TaNb$_5$C$_6$ (C2/m) by DFT (r2SCAN) => formation energy from the elements -0.65 eV per atom
CsLaZnTe$_3$ (Cmcm) by DFT (r2SCAN) => atomic volume 39.7 Å^3/atom [expt.: volume 37.97 Å³/atom (153 K, diffraction)]
Mg$_{18}$Zn$_8$WO$_{27}$ (R$\bar{3}$m) by DFT (r2SCAN) (remark: the magnetic order is undecided) => net spin moment 0.06 μB per atom
Ga4SnSb2S (I-42m) by the study of doping limits (r2SCAN+rVV10, against HSE06's band edges) => p-type doping limit above the VBM 0.22 eV, n-type doping limit below the conduction band minimum 0.48 eV, min(n-type doping limit below CBM, p-type doping limit above VBM) 0.22 eV
trirutile CuTa$_2$O$_6$ by DFT (r2SCAN) => formation energy from the elements -2.53 eV per atom
ordered Mg$_{0.75}$Hg$_{0.25}$FeP$_4$O$_{12}$ (P2) by r2SCAN+U => formation energy from the elements -2.40 eV per atom
Fe$_8$TaO$_4$(PO$_4$)$_7$ (P1) by r2SCAN+U => maximum magnetic moment on an individual atom 3.86 μB, volume magnetization μ$_{0M}$ 0.00 T, energy by which FM order is favored over the best competing order -16 meV per magnetic atom
BaPtAl6 (Imm2) by DFT (r2SCAN) => net spin moment 0.00 μB per atom
Zr$_3$CTe (Pnma) by r2SCAN+rVV10 => ρ$_{calc}$ 7.38 g/cc, E$_{hull}$ (compound itself excluded from the hull) 128 meV/atom, atomization energy per atom 6.43 eV per atom, DOS at the Fermi level 0.29 per eV per atom
Ta$_2$S (Pbcm), Cl in an interstitial position (Cl$_{\mathrm{i}}$) by DFT (r2SCAN) (remark: with one S atom pushed out of its site) => effective volume of one added chlorine atom 29.6 Å3
Ag$_2$SnSe$_2$S (Cmc2$_1$) by the study of doping limits (r2SCAN+rVV10, against HSE06's band edges) => p-type doping limit above the VBM -0.06 eV
GeSeS (I2$_1$2$_1$2$_1$) by r2SCAN+rVV10 => formation energy from the elements -0.35 eV per atom